Computed values

According to r2SCAN, intermetallic Fe<sub>5</sub>GaAl<sub>4</sub> [Pmmm, no. 47] has a volume of 12.6 Å³ per atom.
According to r2SCAN, the magnesium niobium nitride Mg<sub>2</sub>NbN<sub>3</sub> [C2/m, no. 12] has a volume of 10.4 Å³ per atom.
As measured, ThAu2 (P6/mmm) has a volume of 22.25 Å³/atom (diffraction). According to r²SCAN+rVV10, ThAu2 [P6/mmm] has a volume of 22.4 Å³ per atom.
When Yb3SnO (Pm-3m) is measured, the volume is 22.63 Å³/atom (diffraction). At the r2SCAN level, antiperovskite Yb<sub>3</sub>SnO shows a volume of 21.6 Å³ per atom.